Computed values

crystal & symmetry & functional & mean atomic volume [Å³/atom] & lab value \\
\hline
Mg3PdGe4O12 & P1 & r²SCAN & 10.1 & - \\
barium nickel oxide BaNiO2 & Cmcm & r2SCAN+U & 15.7 & volume 15.58 Å³/atom (diffraction) \\
cesium tungsten cobalt arsenide Cs3W2Co4As6 & I4/mmm & r²SCAN & 22.7 & - \\
Nb5B8O2 & P-3m1 & r²SCAN & 10.0 & - \\
Pt3B12S8 & R-3m & r²SCAN & 13.2 & - \\
potassium palladium telluride KPdTe & P4/nmm & r2SCAN+rVV10 & 27.6 & - \\
HgSnF6 & R-3 & rev-vdW-DF2 & 15.2 & - \\
Zr2HgPbN & P-3m1 & r²SCAN & 20.3 & - \\